Simulation summary

Crystal  Symmetry  System  Functional  Volume [Å³/atom]  experiment
hexagonal YFe₅  P6/mmm, #191  -  DFT-LDA  13.0  volume = 13.90 Å³/atom (diffraction)
orthorhombic ZrTaNb₂N₄  Pmm2, #25  -  PET-MAD-S 1.6 (machine-learned potential)  11.0  -
trigonal Cd₃Be₃S₅Se  P3m1, #156  ε_[0001] = -1%, uniaxial  PET-MAD-S 1.6 (machine-learned potential)  20.0  -
gamma-TaNO  -  ε_[001] = -1.6%, uniaxial  MACE-MPA-0 (machine-learned potential)  13.8  unstrained TaNO (C2/m): volume = 13.51 Å³/atom (diffraction)